| Formula | Symmetry | Functional | V/N [Å^3/atom] | measured |
|---|---|---|---|---|
| tetradymite (Bi2Te2S) | - | PBE+D3(BJ) | 30.6 | volume = 32.29 Å³/atom (diffraction) |
| Pt2Al3 | P-3m1 | PET-MAD-S 1.6 (machine-learned potential) | 16.0 | - |
| Ga5AlP6 | Cm | PET-MAD-S 1.6+D3(BJ) (machine-learned potential) | 20.0 | - |
| Si3C5 | P-43m | GGA-PBE | 9.2 | - |
| Ga2ScAlO6 | Cm | GGA-PBE | 11.2 | - |
| orthorhombic sodium tantalate | Pnma | GGA-PBE | 12.1 | volume = 11.74 Å³/atom (diffraction) |
| ZnAl2Se4 | I-4 | GGA-PBE | 24.8 | volume = 23.58 Å³/atom (diffraction) |
| sodium bismuth sulfide (NaBiS2) | R-3m | PET-OMat-S (machine-learned potential) | 24.4 | - |
| Nb2VCN2 | I4/mmm | PBE+rVV10L | 10.4 | - |
| Si2CGe | P3m1 | GGA-PBE | 15.5 | - |
| Ag2CuIn | I-4m2 | PET-OMAD-S (machine-learned potential) | 16.4 | - |
| alumina (Al2O3) | R3m | PET-MAD-S 1.6 (machine-learned potential) | 9.1 | Al2O3 (R-3c): volume = 8.50 Å³/atom (diffraction) |
| NaLiGe2Ta2O10 | C2 | GGA-PBE | 12.9 | - |
| AlGaP2 | P-4m2 | CHGNet 0.3.0 (machine-learned potential) | 20.9 | - |
| Ga2PN | P-4m2 | PET-OMat-S (machine-learned potential) | 16.0 | - |
| SnSi3 | C2/m | GGA-PBEsol | 23.1 | - |
| Ta2CSe | P-6m2 | SevenNet-0 (machine-learned potential) | 14.9 | - |
| SrLi3 | Fm-3m | PET-OMAD-S (machine-learned potential) | 29.1 | - |
| H2Zn4AsPO10 | P1 | MACE-MPA-0 (machine-learned potential) | 11.9 | - |
| SrPd2BiP | I4mm | MACE-MPA-0 (machine-learned potential) | 22.4 | - |
| InGaN2 | Pmc21 | MACE-MPA-0+D3(BJ) (machine-learned potential) | 13.4 | - |
| antimony selenoiodide (SbSeI) | Pnma | PBE+D3 | 33.6 | volume = 31.15 Å³/atom (diffraction) |
| KNa3Se2 | P-4m2 | SevenNet-l3i5+D3(BJ) (machine-learned potential) | 28.1 | - |
| Hf2Ti2NbN5 | Imm2 | SevenNet-0 (machine-learned potential) | 10.8 | - |
| Mg5Al3 | Amm2 | GGA-PBE | 20.1 | - |
| GeScBiTe4 | I-4m2 | PET-OMAD-S (machine-learned potential) | 30.6 | - |
| LaPt2Si2 | P4/nmm | PET-MAD-S 1.6 (machine-learned potential) | 18.3 | - |
| PdNi3Si4 | Pm | GGA-PBEsol | 12.5 | - |
| SrCaTiSnO6 | Pmmm | MACE-MPA-0+D3(BJ) (machine-learned potential) | 12.6 | - |
| alpha-GeSe | Pnma | LDA | 21.8 | volume = 22.57 Å³/atom (diffraction) |
| Bi2Sb2SeTe5 | Pm | PBE+D3(BJ) | 31.8 | - |
| titanium ditelluride (TiTe2) | C2/m | PBE+D3(BJ) | 25.1 | TiTe2 (P-3m1): volume = 26.76 Å³/atom (diffraction) |